Computed values

Crystal & Space group & Case & expt. & Method & Result \\
\hline
KRa$_2$Nb$_3$O$_{10}$ & Pm, #6 & - & - & HSE06 & theoretical VBM–CBM gap 2.17 eV \\
MgMnCl$_4$ & Fdd2, #43 & - & - & r2SCAN+U+rVV10 & mean atomic volume 21.7 A^3/atom \\
Ca$_3$Ga$_2$Ge$_2$ & Immm, #71 & compare: mixture & - & BEEF-vdW against the same mixture & formation energy from competing phases (BEEF-vdW) 1 meV per atom \\
CsBaPS4 & P21/m & - & - & PBE & magnetic moment per atom 0.00 μ_B/atom \\
Sr$_2$Mn$_3$As$_2$O$_2$ & I4/mmm, #139 & - & - & r2SCAN+rVV10 & mean atomic volume 17.4 A^3/atom \\
defect chalcopyrite HgGa$_2$Te$_4$ & I$\bar{4}$, #82 & - & - & r2SCAN & clamped-ion permittivity ε$_∞$ computed with the r2SCAN functional 10.03 \\
HfVF$_6$ & R$\bar{3}$, #148 & - & - & r2SCAN+U & calculated density 4.43 g/cc; signed distance to the hull of all other phases (positive above) -1 meV per atom \\
CsCr$_5$Te$_4$Se$_4$ & C2/m, #12 & - & - & r2SCAN & magnetic moment per atom 1.07 μ_B/atom \\
ZrTe & P$\bar{6}$m2, #187 & - & volume = 23.63 Å³/atom (diffraction) & r2SCAN & mean atomic volume 24.3 A^3/atom \\
ordered Ba$_{0.5}$Sr$_{0.5}$O$_2$ & I$\bar{4}$2d, #122 & - & - & r2SCAN & calculated density 4.80 g/cc; signed distance to the hull of all other phases (positive above) 120 meV per atom; cohesive energy E$_c$ 4.50 eV/atom \\
Sr$_2$RhH$_5$ & Pmn2$_1$, #31 & - & Sr2RhH5 (fluorite-type metal lattice, Fm-3m): density = 4.2 g/cm³ & r2SCAN+rVV10 & calculated density 4.32 g/cc; signed distance to the hull of all other phases (positive above) -7 meV per atom; cohesive energy E$_c$ 3.34 eV/atom \\
LiTlSe$_2$ & P$\bar{4}$m2, #115 & - & - & r2SCAN & ΔE$_f$ -0.74 eV/atom \\
Eu$_2$Ni$_3$Os & P6$_3$/mmc, #194 & - & - & the learned potential PET-OMATPES, at its own relaxed structure and not DFT's & MLIP-relaxed volume 16.56 A^3/atom; ΔE$_f$ (MLIP-only relaxation) -0.066 eV/atom; ML-predicted energy above hull at the ML-relaxed geometry 67 meV per atom \\
CuAuO2 & C2/m & - & - & r2SCAN & mean atomic volume 12.7 A^3/atom \\
K₅RbO₃ & P4/nmm & - & - & PET-MAD, harmonic (on a structure that the potential relaxed and DFT didn't) & frequency of the softest zone-centre optic mode with a machine-learning interatomic potential (negative when imaginary) 17 1/cm; ω$_{max}$(Γ) (MLIP, no LO-TO splitting) 352 1/cm; minimum phonon frequency over cell-doubling q-points with a machine-learned interatomic potential (negative values denote imaginary frequencies) -35 1/cm; wavenumber of the largest imaginary mode from a machine-learned force field (written as negative, 0 if absent) -35 1/cm; upper limit of the phonon spectrum predicted by an ML potential 353 1/cm \\
RbLiMgSe$_2$ & I$\bar{4}$m2, #119 & - & - & HSEsol & theoretical E$_g$ (direct) 3.64 eV; calculated density 3.58 g/cc; signed distance to the hull of all other phases (positive above) -28 meV per atom \\